We ran r2SCAN+rVV10 on BaSm₂Te₄ (Pnma) and found that its V/N is 36.5 Å3/atom. When BaSm2Te4 (Pnma) is measured, the volume is 36.07 Å³/atom (diffraction).
When hexagonal Mn₅Si₃ is calculated with r2SCAN+rVV10, the formation energy is -0.40 eV per atom. Experiment gives Mn5Si3 (P63/mcm) a formation enthalpy of -48 kcal/mol (D88, 298 K).
When Ca3Ru2O7 (Cmc21) is calculated with r2SCAN+U, the magnetic moment is 0.00 Bohr magnetons per atom.
When the (011) surface of Zr₃AlN (Cmcm) is calculated with r2SCAN+rVV10, the surface energy is 2.14 J/m².
We ran r2SCAN+rVV10 on Bi4Sb3Te (Pm) and found that its V/N is 32.8 Å3/atom.
We ran r2SCAN+U on Al2MoO6 (P42/mnm) and found that its shear modulus μ is 137 GPa and its modulus of elasticity in tension is 344 GPa.
We ran HSE06 hybrid DFT on alpha-calcium zinc phosphate and found that its formation energy is -2.41 eV per atom.
When SrPd₆As₄ (P6̄m2) is calculated with r2SCAN meta-GGA, the V/N is 17.3 Å3/atom.